Computed values

With DFT (r2SCAN), we obtain for NaScGe2O6 (C2/c) a bulk modulus of 82 GPa. In the lab, it shows a bulk modulus of 79 GPa (single crystal, single-crystal X-ray diffraction in a diamond-anvil cell).
Calculations on SrZn3Ga (I4mm) with DFT (r2SCAN) yield a bulk modulus of 59 GPa.